NbRu3 (P63/mmc) by HSEsol -> calculated band gap 0.0 eV [measured: NbRu3 (phase not stated): band gap 0 eV (a metal, no gap)]
SrMnSb2 (P4/nmm) by HSE06 (remark: not the ground state) -> density of states within about 0.2 eV of the Fermi level 0.303 states/eV per atom, spin polarisation near the Fermi level -6.07 %, largest spin moment on one atom 4.394 μB [measured: SrMnSb2 (orthorhombic Pnma): ordered moment 3.8 μB (for Mn, neutron diffraction)]
CaLaCuTe3 (Cmcm) by DD-r²SCANH -> calculated widest gap near the Fermi level 1.650 eV, calculated gap between filled and empty levels 1.650 eV
PdSeI₂ (P-1) by PBEsol -> lattice constant a 4.074 Å, lattice constant b 6.854 Å, lattice constant c 8.849 Å, density 6.471 g/cm³, mean distance to the nearest neighbour 2.552 Å, shortest distance between two atoms 2.439 Å